L12 TaIr3 (Pm-3m) was studied in revPBE, where its compression modulus equals 315 GPa.

Within PET-OMAD-S (machine-learned potential), InGa3Sb4 (P-43m) is found to have a compression modulus of 48 GPa.

NbSi3C2Ge2 (Cm) was studied in GFN1-xTB (tight binding), where its compression modulus equals 94 GPa.

Within PET-OMAD-S (machine-learned potential), InGa5Sb2As4 (Pm, #6) is found to have a compression modulus of 54 GPa.

cubic PbTiO3 was studied in DFT-r2SCAN, where its compression modulus equals 193 GPa. In the lab, PbTiO3 (tetragonal perovskite, P4mm) shows a bulk modulus of 85.7 GPa (X-ray diffraction).

NaTlF4 (R-3m, #166) was studied in DFT-PBE, where its compression modulus equals 63 GPa.

Within MACE-MPA-0 (machine-learned potential), H2CdSnO4 (Pm, #6) is found to have a compression modulus of 96 GPa.

Within PET-MAD-S 1.6+D3(BJ) (machine-learned potential), SnSi2CGe2 (P3m1) is found to have a compression modulus of 89 GPa.

Mn2PBr (R-3m, #166) was studied in SevenNet-0 (machine-learned potential) (remark: not the ground state), where its compression modulus equals 62 GPa.

WFeCo2P2 (Pmc21, #26) was studied in MACE-MPA-0 (machine-learned potential), where its compression modulus equals 215 GPa.

Within DFT-PBE, rock-salt HfN is found to have a compression modulus of 270 GPa. In experiments on HfN (Fm-3m), the bulk modulus is 306 GPa (rock salt).

Within DFT-r2SCAN, Si7C (P-43m, #215) is found to have a compression modulus of 113 GPa.

Within PET-OMat-S (machine-learned potential), GaAlP2 (R3m, #160) (with the lattice vectors of GaAlAs2) is found to have a compression modulus of 42 GPa.

Within PET-OMat-S (machine-learned potential), ZrSiC2 (P3m1, #156) is found to have a compression modulus of 155 GPa.

ZrTaNb4N6 (C2/m, #12) was studied in PET-OMat-S (machine-learned potential), where its compression modulus equals 276 GPa.

InAlN2 (P3m1, #156) was studied in DFT-PBE, where its compression modulus equals 148 GPa.

bct In was studied in DFT-PBE, where its compression modulus equals 35 GPa. As measured, it has a bulk modulus of 41.1 GPa (fct).

Within DFT-PBEsol, GdIn (Pm-3m, #221) is found to have a compression modulus of 59 GPa.

rock-salt KCl (Fm-3m) was studied in DFT-r2SCAN, where its compression modulus equals 19 GPa. In experiments on it, the bulk modulus is 18.1 GPa.

trigonal Te (P3121, #152) was studied in DFT (LDA), where its compression modulus equals 41 GPa. When it is measured, the bulk modulus is 23 GPa (298 K, isothermal).

Fe2MnNi2 (R-3m, #166) was studied in MACE-MPA-0 (machine-learned potential), where its compression modulus equals 175 GPa.

Within DFT-PBEsol, AlN (Fm-3m, #225) is found to have a compression modulus of 264 GPa. Experiment gives AlN (Fm-3m) a bulk modulus of 295 GPa (powder, diamond anvil cell equation of state).

wurtzite AlAs (P63mc, #186) (with the lattice vectors of GaAs) was studied in DFT-PBEsol, where its compression modulus equals 72 GPa. Measurements on unstrained AlAs (zincblende, F-43m) find a bulk modulus of 74 GPa.

Ni4SeTe3 (P-3m1, #164) (ordering with P-3m1 symmetry, 50% of pairs unlike) was studied in MACE-MPA-0 (machine-learned potential), where its compression modulus equals 99 GPa.

Within PBE+D3(BJ), BiSbTe3 (C2/m, #12) is found to have a compression modulus of 38 GPa.

PdPtGaAl (P4mm, #99) was studied in SevenNet-l3i5 (machine-learned potential) (remark: doubtful: it relaxed to a cell whose proportions differ from the given one's by over 8%), where its compression modulus equals 139 GPa.

Within DFT-PBE, Ge2SSe (R-3m, #166) is found to have a compression modulus of 61 GPa.

GaB3P4 (P-43m, #215) was studied in GFN1-xTB (tight binding), where its compression modulus equals 124 GPa.

Within MACE-MPA-0 (machine-learned potential), Ge2N2O (Cmc21, #36) (with the lattice vectors of Ti2N2O) is found to have a compression modulus of 56 GPa.

WC-type TaC was studied in PET-MAD-S 1.6 (machine-learned potential), where its compression modulus equals 221 GPa. In experiments on TaC (Fm-3m), the bulk modulus is 344 GPa (room-temperature experiment of Brown et al. 1966).

Within PET-OMat-S (machine-learned potential), CuMgSe2 (R3m, #160) is found to have a compression modulus of 52 GPa.

Within MACE-MPA-0 (machine-learned potential), HgZn2O3 (P3m1) is found to have a compression modulus of 105 GPa.